Computed values

Formula, Symmetry, System, Method, Remark, Result, measured
cesium zinc iron sulfide (CsZn4Fe5S12), "P1, No. 1", -, DFT-r2SCAN, -, incompressibility 39 GPa, -
scandium zirconium tin oxide (Sc2ZrSnO6), "R3, No. 146", -, DFT-r2SCAN, -, calculated bandgap energy 2.65 eV, -
manganese aluminum zirconium oxide (MnAlZrO5), "P21/c, No. 14", -, DFT-HSE06, -, "calculated smallest direct band-gap energy E_g,dir 2.72 eV; mass density 5.15 g/cm³", -
magnesium iron hydride (Mg2FeH6), "Fm-3m, No. 225", "(111) facet, no spin", DFT-r2SCAN, -, surface energy per unit area 0.64 J/m2, -
intermetallic Cs2Au2Sn, "Fdd2, No. 43", -, DFT-r2SCAN, -, mass density 6.90 g/cm³; decomposition energy (negative if stable) -19 meV/atom; energy of cohesion 2.70 eV per atom, -
barium niobium molybdenum oxide (Ba2NbMoO6), "Fm-3m, No. 225", -, DFT-HSE06, -, calculated bandgap energy 1.03 eV, -
PdSiS3, "Pbam, No. 55", no spin, rev-vdW-DF2, -, cell volume per atom 21.1 Å^3/atom, -
GeIr2O6, P-31m, -, DFT-r2SCAN, the magnetic order is undecided, total magnetic moment per atom 0.22 μB per atom, -
2H-BaCoO3, -, "u: 12.0, double counting: following, kelvin: 600", PBEsol+DMFT at 600 K with U = 12 eV, -, magnetic-ion share of the DMFT DOS at the gap edge where that share is smaller (0 if gapless or if a wide band sets the gap) 0.00 %, -
RaBa4CaIn4NOF25, "Pm, No. 6", -, DFT-r2SCAN, -, cell volume per atom 14.2 Å^3/atom, -
BP, "P63mc, No. 186", -, DFT-HSE06, -, "calculated smallest direct band-gap energy E_g,dir 3.78 eV", "BP (F-43m): smallest direct gap = 4.25 eV (film, photo- and electroreflectance)"
palladium niobium oxide (PdNbO4), "P2/c, No. 13", -, DFT-r2SCAN, -, cell volume per atom 11.4 Å^3/atom, -
calcium lanthanum yttrium oxide (Ca7La2Y2O9), "I4/mmm, No. 139", -, DFT-r2SCAN, -, incompressibility 85 GPa, -
aluminum ruthenium vanadium oxide (Al2RuVO6), "R32, No. 155", -, r2SCAN+U, -, formation energy -2.58 eV per atom, -
Gd16O21, R3, -, DFT-r2SCAN, the magnetic order is undecided, largest local moment 6.88 μB; spontaneous magnetization 0.52 T; FM stabilisation energy against the most favourable competing order -19.9 meV per magnetic atom, -
intermetallic CrAu7Bi, "C2/m, No. 12", -, DFT-r2SCAN, -, formation energy -0.03 eV per atom, -
Mn3NiSi4, P21, -, DFT-r2SCAN, -, cell volume per atom 11.5 Å^3/atom, -
intermetallic Mn2IrAl, "P1, No. 1", -, DFT-r2SCAN, -, mass density 9.36 g/cm³; decomposition energy (negative if stable) 36 meV/atom; energy of cohesion 4.81 eV per atom; DOS(E_F) 0.48 per eV per atom, -
zinc gallium sulfide (ZnGa2S4), "Fd-3m, No. 227", (211) facet, DFT-r2SCAN, -, surface energy per unit area 0.37 J/m2, -
perovskite KVF3, "Pm-3m, No. 221", -, r2SCAN+U, -, cell volume per atom 14.2 Å^3/atom, volume = 14.10 Å³/atom (diffraction)
calcium yttrium cobalt carbide (Ca2Y3Co5C5), "Pmmm, No. 47", -, DFT-r2SCAN, -, formation energy -0.19 eV per atom, -
silver zinc indium selenide (AgZn2InSe4), "I-42m, No. 121", -, DFT-HSE06, -, calculated bandgap energy 1.53 eV, -
Heusler ScPd2Pb, -, -, DFT-r2SCAN, -, formation energy -0.69 eV per atom, -
aluminum titanium sulfide (AlTi3S6), "P-1, No. 2", -, DFT-r2SCAN, -, shear modulus G 52 GPa; elastic modulus (E) 126 GPa, -